Simulation summary

According to GFN1-xTB (tight binding), Ti₃CN₂ (space group Fmmm, #69) has an E − E(Cmmm ordering) of -0.185 meV/atom. At the GGA-PBEsol level, VMoB₄ (space group Pmmm, #47) shows a DOS near E_F (about ±0.2 eV) of 0.434 states/eV per atom. According to WC, RbLaS₂ (space group R-3m, #166) (-1% biaxial strain in the (0001) plane) has a softest optical mode frequency at q = 0 (negative if unstable) of 70.89 cm^-1. At the PBE+D3 level, LiCl (space group P63mc) shows a cell volume per atom of 20 Å3/atom. When LiCl (Fm-3m) is measured, the volume is 17.00 Å³/atom (diffraction).